Computed values

rev-vdW-DF2 predicts that CuSnOS in P4/nmm has an electronic density of states near the Fermi level (within about 0.2 eV) of 0.424 states/eV per atom.
PBEsol predicts that Pt2AgNiSi4 in Pm (+1.5% biaxial strain in the (001) plane) has an electronic density of states near the Fermi level (within about 0.2 eV) of 0.328 states/eV per atom, a strain-induced change in total energy of 4.002 meV/atom and a mean in-plane normal stress in the tension-positive convention of 2.939 GPa.
LDA gives Al2Ga2N3As in P3m1 an electronic density of states near the Fermi level (within about 0.2 eV) of 0.118 states/eV per atom.
vdW-DF-cx+SOC predicts that CsCl-type PuS has an electronic density of states near the Fermi level (within about 0.2 eV) of 1.720 states/eV per atom, a maximum atom-resolved spin moment of 5.146 Bohr magnetons and a magnitude of the largest atomic orbital magnetic moment of 2.111 Bohr magnetons.
HSE06 predicts that NpSb2 in P4/nmm (remark: not the ground state) has an electronic density of states near the Fermi level (within about 0.2 eV) of 0.339 states/eV per atom, a spin polarization near EF of 21.53 % and a maximum atom-resolved spin moment of 3.201 Bohr magnetons. Measurements on NpSb2 (LaSb2 type, Cmce) find an ordered moment of 1.9 μB (for Np).
r²SCAN+rVV10 gives TaNiB in Cmcm (at 8 GPa) an electronic density of states near the Fermi level (within about 0.2 eV) of 0.314 states/eV per atom.
rev-vdW-DF2 predicts that 1T-ZrTe2 in P-3m1 (-2% uniaxial strain along [11-20]) has an electronic density of states near the Fermi level (within about 0.2 eV) of 0.342 states/eV per atom, a mean Fermi speed of 4.978 10⁵ m/s, a strain-induced change in total energy of 2.486 meV/atom and a σ_uniaxial (tensile > 0) of -1.310 GPa.
vdW-DF-cx predicts that TiWMoCo in Imm2 has an electronic density of states near the Fermi level (within about 0.2 eV) of 0.991 states/eV per atom, a mean Fermi speed of 3.157 10⁵ m/s, a spin polarization near EF of 11.61 % and a maximum atom-resolved spin moment of 1.086 Bohr magnetons.
LDA+SOC predicts that L12 TiCo3 in Pm-3m (-1.5% biaxial strain in the (110) plane) has an electronic density of states near the Fermi level (within about 0.2 eV) of 1.394 states/eV per atom, a maximum atom-resolved spin moment of 0.113 Bohr magnetons and a magnitude of the largest atomic orbital magnetic moment of 0.007 Bohr magnetons.
TM predicts that Au5Zn in P-62m has an electronic density of states near the Fermi level (within about 0.2 eV) of 0.281 states/eV per atom.
r2SCAN predicts that ordered Ti0.25Zr0.75Rh in Pmmm (on the lattice of TiZr3Co4) has an electronic density of states near the Fermi level (within about 0.2 eV) of 0.808 states/eV per atom.
rSCAN gives Ta2N in P-31m (-0.75% biaxial strain in the (0001) plane) an electronic density of states near the Fermi level (within about 0.2 eV) of 0.326 states/eV per atom.
HSE06 gives Pb4Rh2Au2CN in I4/mmm (remark: doubtful) an electronic density of states near the Fermi level (within about 0.2 eV) of 0.313 states/eV per atom.
MS-B86bl predicts that Nb4Fe5Ge in P4/mmm has an electronic density of states near the Fermi level (within about 0.2 eV) of 0.787 states/eV per atom, a spin polarization near EF of 32.09 % and a maximum atom-resolved spin moment of 1.555 Bohr magnetons.
r2SCAN predicts that Ni2CoGe in F-43m has an electronic density of states near the Fermi level (within about 0.2 eV) of 1.060 states/eV per atom and a mean Fermi speed of 2.002 10⁵ m/s.
HSE06 gives InGa2 in I4/mmm (remark: doubtful: the k-mesh, or the interpolation on it, may be too coarse) an electronic density of states near the Fermi level (within about 0.2 eV) of 0.310 states/eV per atom and a mean Fermi speed of 13.26 10⁵ m/s.
HSE06 gives Lu4FeZn3 in P4/mmm an electronic density of states near the Fermi level (within about 0.2 eV) of 0.497 states/eV per atom.
HSE06 predicts that Cd3Be2Se3Te2 in R3m (at 4 GPa) has an electronic density of states near the Fermi level (within about 0.2 eV) of 0.103 states/eV per atom.
LAK predicts that TiCuB in P-3m1 has an electronic density of states near the Fermi level (within about 0.2 eV) of 0.430 states/eV per atom.
LDA predicts that A15 Nb3Si in Pm-3n (+1.6% uniaxial strain along [001]) has an electronic density of states near the Fermi level (within about 0.2 eV) of 1.280 states/eV per atom.
HSE06 predicts that Mn5CoNi in R3m (+2% biaxial strain in the (0001) plane) has an electronic density of states near the Fermi level (within about 0.2 eV) of 0.766 states/eV per atom, a strain-induced change in total energy of 15.52 meV/atom and a mean in-plane normal stress in the tension-positive convention of 12.10 GPa.
PBEsol+SOC predicts that DyRu2Si2 in I4/mmm has an electronic density of states near the Fermi level (within about 0.2 eV) of 1.653 states/eV per atom, a maximum atom-resolved spin moment of 4.590 Bohr magnetons and a magnitude of the largest atomic orbital magnetic moment of 2.631 Bohr magnetons. When DyRu2Si2 (I4/mmm) is measured, the ordered moment is 10 μB (for Dy, 1.6 K, neutron diffraction).
PBEsol gives WCu7 in I4/mmm an electronic density of states near the Fermi level (within about 0.2 eV) of 0.381 states/eV per atom.
rMS-RPBEl gives MgTiPt6 in P4/mmm an electronic density of states near the Fermi level (within about 0.2 eV) of 0.638 states/eV per atom.
r²SCAN+rVV10 gives Sb2AgTe4 in P3m1 an electronic density of states near the Fermi level (within about 0.2 eV) of 0.450 states/eV per atom.
SCAN predicts that V4MnRu in P4/mmm (+4.5% shear strain between [100] and [001]) has an electronic density of states near the Fermi level (within about 0.2 eV) of 0.564 states/eV per atom.
PBEsol gives YMnNi4 in F-43m an electronic density of states near the Fermi level (within about 0.2 eV) of 0.816 states/eV per atom, a spin polarization near EF of -48.59 % and a maximum atom-resolved spin moment of 3.796 Bohr magnetons.
OFR2 predicts that ThCu2Sb2 in P-3m1 has an electronic density of states near the Fermi level (within about 0.2 eV) of 0.112 states/eV per atom.
r2SCAN predicts that Co2PtPd in Pmmm has an electronic density of states near the Fermi level (within about 0.2 eV) of 0.780 states/eV per atom, a mean Fermi speed of 3.908 10⁵ m/s, a spin polarization near EF of -59.60 %, a maximum atom-resolved spin moment of 2.157 Bohr magnetons and a M_orb for the most magnetic atomic species of 0.089 Bohr magnetons.
PBEsol gives ThSi2-type YSi2 in I41/amd (+0.5% biaxial strain in the (110) plane) an electronic density of states near the Fermi level (within about 0.2 eV) of 0.405 states/eV per atom, a strain-induced change in total energy of 0.544 meV/atom and a mean in-plane normal stress in the tension-positive convention of 0.929 GPa.
TM gives ReO3 in P6/mmm (on the lattice of WO3) an electronic density of states near the Fermi level (within about 0.2 eV) of 0.220 states/eV per atom and a mean Fermi speed of 6.818 10⁵ m/s.
PBEsol gives Zr5In3 in Cmmm an electronic density of states near the Fermi level (within about 0.2 eV) of 0.878 states/eV per atom, a shear modulus (VRH average) of 40.09 GPa, a polycrystalline Young's modulus (Hill) of 106.3 GPa, a Voigt-Reuss-Hill Poisson ratio ν_VRH of 0.325, a longitudinal sound velocity vl (polycrystalline) of 4.474 km s⁻¹ and a transverse elastic wave velocity in the polycrystal of 2.276 km s⁻¹.